First-principles data

r²SCAN predicts that Cr5Ta3 (#65) ([010] axis strained by +3%, remaining dimensions unchanged) has a calculated bandgap of 0.0 eV.
HLE16 predicts that Bi2Ca4O (#139) ([001]–[100] shear strain: +1.2%) has a calculated bandgap of 1.1 eV.
PBEsol+D3(BJ) predicts that gold monosulfide (#12) (remark: doubtful: it relaxed to a cell whose proportions differ from the given one's by over 8%) has a calculated bandgap of 0.0 eV.
HSE06+D3(BJ) predicts that C16H8Br8GaS4Se8 (#15) ([001] axis strained by +1%, remaining dimensions unchanged) has a calculated bandgap of 0.0 eV.
HSE gives Au2KO4P (#121) (remark: doubtful) a calculated bandgap of 0.6 eV.
HSE predicts that Ti4TaCrGe4 (P3m1) has a calculated bandgap of 0.0 eV.
HSE06+D3(BJ) predicts that C6Cl4O2 (P21/c) (at 3 GPa) has a calculated bandgap of 2.1 eV.
HSE predicts that Be4CdSe2Te3 (#160) has a calculated bandgap of 2.8 eV.
optB86b-vdW predicts that tin (#166) has a calculated bandgap of 0.0 eV. In experiments on Sn (α (gray tin), Fd-3m), the band gap is 0.0 eV (zero-gap).
GGA-PBEsol predicts that Cs2ScAlF4Cl4 (I4/mmm) has a calculated bandgap of 4.4 eV.
HSE gives CrPdP (P-62m) (spins parallel) a calculated bandgap of 0.0 eV.
HSEsol gives CaPb2SrTe4 (#65) a calculated bandgap of 1.4 eV.
HISS+SOC predicts that BiCa2Cu2Sb (#115) has a calculated bandgap of 0.0 eV.
HSE predicts that HgMg3S5Zn (#160) (+1.5% (11-20) biaxial strain) has a calculated bandgap of 2.1 eV.
MS0 predicts that AlHgScSe2Te2 (#5) (cell parameters taken from HgAlGaSe2Te2) has a calculated bandgap of 1.2 eV.
HSE06+D3(BJ) predicts that SSeZr (#8) has a calculated bandgap of 0.9 eV. Experimentally, SSeZr (alloy, P-3m1) has a band gap of 1.32 eV (optical absorption).